Experimentally, GaP (F-43m) at ambient pressure has a volume of 20.24 Å³/atom (diffraction). r2SCAN+rVV10 predicts that rock-salt GaP (pressure: 1.5 GPa) has a volume of 16.3 Å³ per atom.
PET-OMat-S (machine-learned potential) gives Al2 As1 In1 P2 (P3m1) a lowest optical phonon at the zone centre (negative if imaginary) of 54.14 cm⁻¹.
DFT-PBEsol gives Si11 Sn1 (P-4m2) an elastic Debye temperature of 533.5 K.
PET-MAD-S 1.6 (machine-learned potential) predicts that O3 Pb1 Zr1 (Amm2) ((100) plane strained biaxially by +3%, remaining dimensions unchanged) (remark: without LO-TO splitting) has a top optical phonon of 510 cm⁻¹.
LAK predicts that Li3SbTe4 (Pm-3m) has a density of states within about 0.2 eV of the Fermi level of 0.562 states/eV per atom.
PET-OMat-S (machine-learned potential) predicts that Pt1 Ru1 Ta1 Ti1 (Pmmm) has a volume of 15.8 Å³ per atom.
DFT (r2SCAN) predicts that B2 HfCo (Pm-3m) has a bulk modulus of 154 GPa.
DFT-PBE predicts that Ni1 Ru1 Si4 (R-3m) has a density of states within about 0.2 eV of the Fermi level of 0.348 states/eV per atom.
DFT-PBE predicts that LiCa4GaAs4 (Cm) (remark: without LO-TO splitting) has a top optical phonon of 457 cm⁻¹.
LAK predicts that C2 Hf1 W3 (P6_3/mmc) (remark: doubtful: it includes the strain energy of another functional's geometry) has an energy of formation of 0.21 eV per atom.
DFT-PBEsol gives Al1 In5 N6 (Cm) (pressure: 10 GPa) a volume of 13.7 Å³ per atom.
PET-OMat-S (machine-learned potential) predicts that Hf3 N7 Zr4 (C2/m) has a shear modulus (Hill average) of 131.7 GPa, a Young's modulus (Hill average) of 334.6 GPa, a Poisson's ratio (Hill average) of 0.271, a longitudinal speed of sound in a polycrystal of 6.494 km/s, a transverse speed of sound in a polycrystal of 3.642 km/s and an elastic Debye temperature of 528.2 K.